First-principles data

At the DFT (LDA) level, ordered WS1.5Se0.5 in P-6m2 (P-6m2 order with 15% unlike pairs) (remark: doubtful: it includes the strain energy of another functional's geometry) shows an energy of formation of -0.92 eV/atom.
In the lab, SrO (Fm-3m) shows a band gap of 5.7 eV. At the PBE0 level, rock-salt SrO in Fm-3m shows a theoretical band gap of 5.62 eV.
At the r2SCAN+rVV10 level, Zn3Sb2 in Pn-3m (remark: doubtful) shows a density of states within about 0.2 eV of the Fermi level of 0.238 states/eV per atom.
According to DFT-PBEsol, SrNi2Ag3 in P6/mmm (+0.5% biaxial strain in the (0001) plane) (remark: doubtful) has a density of states within about 0.2 eV of the Fermi level of 0.561 states/eV per atom.
According to DFT (r2SCAN), Co2Ni3Si10 in I4/mmm has an energy of formation of -0.42 eV/atom.
Experiment gives unstrained MnCo2Ge (Fm-3m) an ordered moment of 3.61 μB (for Mn, spin moment, neutron scattering). According to DFT-PBEsol, MnCo2Ge in Fm-3m (on the lattice of MnCo2Si) (remark: doubtful) has a density of states within about 0.2 eV of the Fermi level of 0.301 states/eV per atom, a mean Fermi velocity of 5.282 10⁵ m/s, a spin polarisation near the Fermi level of 93.52 % and a largest spin moment on one atom of 2.943 μB.
At the DFT-PBEsol level, a 2D sheet of GeSb2STe3 (+1.5% uniaxial strain in its plane, at right angles to a shortest lattice vector) (remark: doubtful: the k-points may have missed a band edge, or a crossing of bands) shows a hole mass (harmonic mean over directions) of 0.182 m_e.
At the DFT-PBEsol level, zinc-blende GaN (+2.4% biaxial strain in the (110) plane, other dimensions held) shows a mean distance to the nearest neighbour of 1.970 Å, a shortest distance from Ga to its first shell of neighbours of 1.970 Å and a longest distance from Ga to its first shell of neighbours of 1.986 Å.
According to PET-OMat-S (machine-learned potential), Cd3PSb in Pmm2 (+0.5% biaxial strain in the (001) plane) has an energy relative to the unstrained cell of 0.256 meV/atom and a mean in-plane stress, positive in tension of 0.289 GPa.
In the lab, unstrained Ti2O3 (R-3c) shows a volume of 10.53 Å³/atom (diffraction). According to DFT-PBE, corundum-type Ti2O3 in R-3c (-0.5% uniaxial strain along [11-20]) has a volume of 10.5 Å³/atom.
At the PET-OMat-S (machine-learned potential) level, PdNi3Si8 in Cmmm shows a shear modulus (Hill average) of 22.76 GPa and a Young's modulus (Hill average) of 64.69 GPa.
At the DFT-PBE level, PdNi3Ag2Sn2 in Pm (+1.5% biaxial strain in the (010) plane) shows a volume of 15.8 Å³/atom.